HSE06 hybrid DFT predicts that Mg2Zn3S3Te2 (R3m) (+2% uniaxial strain along [1-100], other dimensions held) (remark: without LO-TO splitting) has a highest zone-center phonon of 360 cm-1. r2SCAN meta-GGA gives Pb₃HgSe₂Te₂ (P3m1, no. 156) a calculated band gap of 0.84 eV. r2SCAN meta-GGA predicts that WMo2AlC2 (P63/mmc) has a density of 9.483 g/cm³, a mean distance to the nearest neighbour of 2.233 Å, a lattice constant a of 3.056 Å, a lattice constant c of 18.48 Å and a mean distance from the W site to its 6 nearest neighbours of 2.179 Å. LDA (VWN) gives cubic CdTe ([110] axis strained by +1.6%, remaining dimensions unchanged) a calculated band gap of 0.32 eV. As measured, unstrained CdTe (F-43m) has a band gap of 1.5 eV (bulk). vdW-DF3-opt1 predicts that Ir₄Sb₄TeSe₃ (R3, no. 146) (remark: doubtful: it includes the strain energy of another functional's geometry) has a formation energy of -0.41 eV/atom. MS-B86bl predicts that rutile SnO2 (P42/mnm) has a volume of 12.4 Å³/atom. Measurements on SnO2 (P42/mnm) find a volume of 11.92 Å³/atom (diffraction). DFT (PBEsol) predicts that monoclinic LaNbO₄ (uniaxially strained by -0.8% along [001]) (remark: without LO-TO splitting) has a highest zone-center phonon of 784 cm-1. When LaNbO4 (C2/c) is measured, the highest zone-centre phonon is 803 cm⁻¹ (at room temperature, by Raman spectroscopy, on a polycrystal). DFT (PBEsol) predicts that K2MgSiS4 (I-42m) (remark: doubtful) has an electron effective mass of 0.30 m_e. HISS gives NiCu₂In (P4/mmm, no. 123) a density of states within about 0.2 eV of the Fermi level of 0.293 states/eV per atom and a mean Fermi velocity of 9.684 10⁵ m/s. DFT (PBEsol) gives Ag3SiF7 (Cm) (+1.5% biaxial strain in the (100) plane) a calculated band gap of 1.08 eV. PET-MAD-S 1.6 (machine-learned potential) predicts that WNbCSn (P-3m1) (remark: without LO-TO splitting) has a highest zone-center phonon of 569 cm-1. PBEsol+DMFT gives Nb2CP2 (C2/m) a largest lasting moment of a d shell in the paramagnet of 0.000 μB, a largest instantaneous moment of a d shell of 1.688 μB and a mass enhancement of the quasiparticles of 1.054. DFT (PBEsol) gives K₂NbRuO₆ (P4/mmm, no. 123) a density of states within about 0.2 eV of the Fermi level of 0.381 states/eV per atom, a spin polarisation near the Fermi level of 3.10 % and a largest spin moment on one atom of 0.240 μB. SevenNet-0 (machine-learned potential) predicts that TbSCl (P4/nmm, no. 129) has a volume of 21.1 Å³/atom. SevenNet-l3i5 (machine-learned potential) gives AlBPSb (P3m1, no. 156) (remark: without LO-TO splitting) a highest zone-center phonon of 616 cm-1. HSE06+D3 gives TiP₂O₆F₂ (P3̄m1, no. 164) (biaxially strained by +0.75% in the (0001) plane) a volume of 13.0 Å³/atom.